Calculated properties

formula  symmetry  system  theory  bulk modulus [GPa]  lab value
CaGaGe  P63/mmc, no. 194  -  r2SCAN  55  -
RbLu2Cl6  Fm-3m, no. 225  -  r2SCAN  41  -
NaLaZn2Sn2  P63/mmc, no. 194  nonmagnetic calculation  r2SCAN  42  -
Sr2Ge  Fm-3m, no. 225  -  r²SCAN+rVV10  31  -
NaBC5  Pm  no spin  r2SCAN  122  -
Ba3Tb2O5I2  P42/mnm, no. 136  -  r²SCAN+rVV10  45  -
dolomite (CaMg(CO3)2)  -  -  r2SCAN  99  bulk modulus = 94.9 GPa (dolomite)
TaReO6  C2/m, no. 12  -  r²SCAN+rVV10  42  -
LiBa4W2N7  P2/c, no. 13  -  r²SCAN+rVV10  75  -
GdPd2Pb  Fm-3m, no. 225  -  r2SCAN  103  -
UNCl3  Cmcm  -  r²SCAN+rVV10  37  -
Sb2O3  P21, no. 4  -  r²SCAN+rVV10  29  Sb2O3 (orthorhombic beta (valentinite), Pccn): bulk modulus = 40 GPa (powder, 300 K, synchrotron XRD in diamond anvil cell)
EuRu2Si2  I4/mmm, no. 139  -  PBE  111  -
half-Heusler MgAuSn  -  -  r2SCAN  80  -
TiNb3O6  R-3  -  PBE  149  -
Re3Ru2Be  P-62m  -  r2SCAN  328  -